Computed values

Q: What does MACE-MPA-0 (machine-learned potential) give for CuZnO2 (P-6m2)?
A: The volume is 11 Å³ per atom.

Q: What does PBEsol give for CaGa2 (R-3m)?
A: The volume is 24 Å³ per atom.

Q: What does PET-MAD-S 1.6 (machine-learned potential) give for eta2-AlCu (C2/m) (-1.2% biaxial strain in the (100) plane)?
A: The volume is 13 Å³ per atom.
Experiment gives unstrained AlCu (C2/m) a volume of 14.03 Å³/atom (diffraction).

Task: estimate the PBE result for tetragonal Ca5 Cd1 Fe2 (I4/mcm).
Answer: volume 29 Å³ per atom

Task: estimate the PET-OMat-S (machine-learned potential) result for Nb<sub>4</sub>AlC<sub>3</sub> MAX phase.
Answer: volume 13 Å³ per atom

Task: estimate the PBEsol result for zinc-blende CdTe (F-43m).
Answer: volume 34 Å³ per atom
Measurements on it find a volume of 34.01 Å³/atom (diffraction).

Q: What does EAM (force field) give for Ta4PtAl11 (C222) (remark: doubtful: it relaxed to a cell whose proportions differ from the given one's by over 8%)?
A: The volume is 18 Å³ per atom.

Q: What does PET-MAD-S 1.6 (machine-learned potential) give for GeSiC2 (P3m1) (P3m1 order with 38% unlike pairs)?
A: The volume is 11 Å³ per atom.